We ran PBE+D3(BJ) on a sheet of HfSTe [P3m1] (3 layers) (remark: doubtful) and found that its work function φ is 4.64 eV.
We ran DFT (PBE) on a (11-20)-oriented surface of HfWN<sub>2</sub> [P-6m2, No. 187] (8.8 Å film) and found that its work function φ is 4.20 eV.
When a (001)-oriented surface of Ni<sub>3</sub>Sn<sub>2</sub>Bi<sub>2</sub> [C2/m, No. 12] (5.2 Å film) is calculated with DFT (PBEsol), the work function φ is 4.12 eV.
When the (100) surface of SrAg2Sn2 [I4/mmm] (9.2 Å film) is calculated with vdW-DF2, the work function φ is 3.74 eV.
When a (11-20)-oriented surface of Zr<sub>2</sub>CSn MAX phase (8.4 Å film) is calculated with r2SCAN meta-GGA, the work function φ is 3.48 eV.
We ran r2SCAN meta-GGA on a 2D sheet of ZrCl [R-3m, No. 166] (1 layer) and found that its work function φ is 3.78 eV.
We ran r2SCAN meta-GGA on a (010)-oriented surface of ordered TaAs<sub>0.5</sub>P<sub>0.5</sub> [Imm2, No. 44] (6.8 Å film) and found that its work function φ is 4.85 eV.
We ran DFT (PBE) on a (010)-oriented surface of B27 TiSi (3.6 Å film) and found that its work function φ is 4.27 eV.
When a (0001)-oriented surface of LiAg<sub>2</sub> [P-3m1, No. 164] (6.8 Å film) is calculated with PBE+D3, the work function φ is 4.16 eV.
We ran r2SCAN meta-GGA on a (100)-oriented surface of ordered Zr<sub>0.5</sub>Ti<sub>0.5</sub>GeSi [C2, No. 5] (8.7 Å film) and found that its work function φ is 4.04 eV.
We ran r2SCAN meta-GGA on a (110) thin film of CuAl (about 10 Å thick, with Bi for the outermost Al) and found that its work function φ is 3.56 eV.
We ran r2SCAN meta-GGA on a (11-20)-oriented surface of Ti<sub>2</sub>ZrCN<sub>2</sub> [P3m1, No. 156] (6.2 Å film) and found that its work function φ is 3.22 eV.
When the (110) surface of WGeSi [I4mm] (7.0 Å film) is calculated with DFT (PBE), the work function φ is 4.36 eV.
When a (100)-oriented surface of LiFeP [P4/nmm, No. 129] (5.5 Å film) is calculated with r2SCAN meta-GGA (remark: doubtful), the work function φ is 4.38 eV.
When a (100)-oriented surface of TiWGe<sub>2</sub>Si<sub>2</sub> [C2, No. 5] (4.2 Å film) is calculated with r2SCAN meta-GGA, the work function φ is 4.69 eV.
When a (001) thin film of MoFe<sub>2</sub>B<sub>4</sub> (about 12 Å thick) is calculated with DFT (PBE), the work function φ is 4.56 eV.
When a (11-20)-oriented surface of CoPdNi [P3m1, No. 156] (5.2 Å film) is calculated with DFT (PBEsol), the work function φ is 4.63 eV.
When the (110) surface of Nb (Im-3m) is measured, the work function is 4.63 eV ((110) face). When a (110)-oriented surface of bcc Nb (4.7 Å film) is calculated with revPBE, the work function φ is 4.29 eV.
We ran DFT (PBE) on a (11-20)-oriented surface of TaSiC<sub>2</sub> [R3m, No. 160] (8.0 Å film) and found that its work function φ is 4.08 eV.
When a (010)-oriented surface of ordered NbW<sub>0.5</sub>Mo<sub>1.5</sub> [Cmm2, No. 35] (6.8 Å film) is calculated with DFT (PBE), the work function φ is 4.69 eV.
We ran DFT (PBE) on a (10-10)-oriented surface of TiS [P6<sub>3</sub>/mmc, No. 194] (11.1 Å film) and found that its work function φ is 3.89 eV.
We ran DFT (PBE) on a (010)-oriented surface of WVO<sub>4</sub> [Cmmm, No. 65] (10.3 Å film) and found that its work function φ is 4.96 eV.
When a (10-10) film of AgTiGe (about 12 Å thick (on the ordered crystal's own axes), with Pd for the outermost Ag) is calculated with DFT (PBEsol), the work function φ is 3.83 eV.
We ran optB86b-vdW on a (010)-oriented surface of ordered NiGe<sub>0.5</sub>Si<sub>0.5</sub> [P2<sub>1</sub>/m, No. 11] (3.4 Å film) and found that its work function φ is 4.67 eV.